Compound, Space group, Case, lab value, Functional, Remark, Result
intermetallic Ti2CoPd, P4/mmm, "(110) face, 9.9 Å thin film", -, EAM (force field), -, surface energy σ 1.59 J m⁻²
MgMnSTe, Pmc21, -, -, HSE06 hybrid DFT, -, theoretical band-gap energy 2.50 eV
gold indium tin antimonide Au4In2SnSb, I4/mmm, "(100) face, 8.4 Å thin film", -, HSE06 hybrid DFT, doubtful: it includes the strain energy of another functional's geometry, surface energy σ 0.36 J m⁻²
ScBN2, P3m1, -, -, DFT (PBEsol), -, formation enthalpy -0.80 eV atom⁻¹
alpha-PbO2-type SnO2, Pbcn, -, "SnO2 (Pbcn): band gap = 3.74 eV (film, optical transmission)", r2SCAN+rVV10, -, theoretical widest gap in the density of states around E_F 2.131 eV; theoretical energy of the lowest unoccupied state relative to the highest occupied state 2.131 eV
TiTaW2, Imm2, "(010) surface, 6.8 Å film", -, WC, -, work function 4.77 eV
intermetallic Mg3La4Co2, P2/m, "(110) face, 13.2 Å thin film", -, r2SCAN meta-GGA, -, DOS within ~0.2 eV of E_F 0.803 states/eV per atom
germanium(IV) oxide, I-4, "aluminum-for-germanium substitution, site fraction 1/12", -, r2SCAN meta-GGA, -, total magnetization of the cell 1 Bohr magnetons; maximum atom-resolved spin moment 0.418 Bohr magnetons
intermetallic Ni2Cu13, P-1, -, -, vdW-DF2, doubtful: it includes the strain energy of another functional's geometry, formation enthalpy 0.09 eV atom⁻¹
intermetallic W2Ru3Ir3, P-6m2, "tantalum-for-tungsten substitution (site 1 of 2), site fraction 1/6", -, r2SCAN meta-GGA, -, lattice parameter along the a axis 5.484 Å; length of lattice vector c 4.385 Å; average nearest-neighbor distance at the 12-coordinate dopant site 2.741 Å; relative variation of the volume per atom 0.500 %
Ca2SiGeO6, Fm-3m, -, -, EV93, doubtful, hole conductivity effective mass (directional harmonic mean) 0.935 m₀
intermetallic IrRh2NiAl4, Amm2, -, -, optB86b-vdW, -, DOS within ~0.4 eV of E_F 0.421 states/eV per atom
magnesium ruthenium germanide MgRu2Ge2, P4/mbm, "neutral magnesium antisite on the ruthenium site, simulation box of 30 atoms", -, TM, -, DOS within ~0.4 eV of E_F 0.354 states/eV per atom
CuCo2As2O8, P-1, "(001) surface, 12.4 Å film", -, HSE06 hybrid DFT, -, net spin moment 0.54 μB per atom
cesium potassium hydride Cs4KH5, -, "(11-20)-cut slab, ~9 Å thick, indexed on the ordered crystal's axes, outermost Cs replaced by Tl", -, r2SCAN meta-GGA, -, EA 1.98 eV
Cr3Fe3GeAs2, P-62m, "(10-10) face, 5.1 Å thin film", -, DFT (PBEsol), doubtful, nearest-neighbor distance averaged over all atoms 2.348 Å; film thickness measured between the outermost atomic centers 3.892 Å; shortest interatomic distance 2.282 Å
AgAl5, P-3m1, "(10-10) surface, 12.4 Å film", -, mBEEF, doubtful: it includes the strain energy of another functional's geometry, surface energy σ 0.91 J m⁻²
intermetallic HfCo4Ag, F-43m, -, -, r2SCAN meta-GGA, -, lattice parameter along the a axis 6.829 Å
titanium nickel silicide Ti3Ni4Si4, C2/m, "neutral missing silicon atom (9-fold site), pure-element reservoirs, 33-atom supercell", -, r2SCAN+rVV10, doubtful: it includes the strain energy of another functional's geometry, E_f 3.68 eV
intermetallic Y3CuZn2, P4/mmm, -, -, r2SCAN meta-GGA, -, ρ 5.798 g cm⁻³; nearest-neighbor distance averaged over all atoms 3.040 Å; mean Zn–neighbor distance (8 nearest neighbors) 3.077 Å
η-Fe5Si3, -, -, "a = 6.755, c = 4.717 Å (Mn5Si3 type)", r2SCAN meta-GGA, -, lattice parameter along the a axis 6.710 Å; length of lattice vector c 4.661 Å
tin silicide SnSi2, Pm, -, -, optB86b-vdW, -, theoretical widest gap in the density of states around E_F 0.239 eV; theoretical energy of the lowest unoccupied state relative to the highest occupied state 0.239 eV
intermetallic MgScZn3, Cmcm, "(001) face, 6.5 Å thin film", -, WC, doubtful, DOS within ~0.2 eV of E_F 0.793 states/eV per atom
MgZnSn3O8, Cm, "neutral Sn interstitial, 26-atom cell, from the pure elements", -, WC, doubtful: it includes the strain energy of another functional's geometry, E_f 3.34 eV
intermetallic Sr4CaAl9, R-3m, "neutral calcium antisite on the strontium site (14-fold site), simulation box of 28 atoms", -, r2SCAN meta-GGA, -, DOS within ~0.4 eV of E_F 0.413 states/eV per atom
hafnium tantalum carbide Hf2Ta2C3, R3m, "neutral tantalum antisite on the hafnium site (3-fold site), pure-element reservoirs, 28-atom supercell", -, HSE06 hybrid DFT, doubtful: it includes the strain energy of another functional's geometry, E_f 0.27 eV
CdGaSbSe, R3m, "(11-20) face, 6.5 Å thin film", -, DFT (PBEsol), -, ionization energy 5.11 eV
Mn4Fe2GeSi, P-4m2, -, -, DFT (PBEsol), doubtful, DOS within ~0.4 eV of E_F 0.649 states/eV per atom; spin polarisation in the vicinity of the Fermi level 60.38 %; maximum atom-resolved spin moment 2.326 Bohr magnetons
Cd2HgS2Te, I-4m2, "(100) face, 10.8 Å thin film", -, r2SCAN meta-GGA, -, surface energy σ 0.29 J m⁻²
magnesium scandium manganese oxide MgSc2MnO6, R-3, "copper-for-magnesium substitution, site fraction 1/4", -, HSE06 hybrid DFT, doubtful, theoretical widest gap in the density of states around E_F 2.607 eV
B8 aluminium arsenide, -, "cadmium-for-aluminum substitution, site fraction 1/24", -, AM05, -, DOS within ~0.4 eV of E_F 0.268 states/eV per atom
sodium yttrium thallium bromide Na2YTlBr6, R3, "lead-for-thallium substitution, site fraction 1/4", -, MGGAC, -, total magnetization of the cell 0.997 Bohr magnetons; maximum atom-resolved spin moment 0.379 Bohr magnetons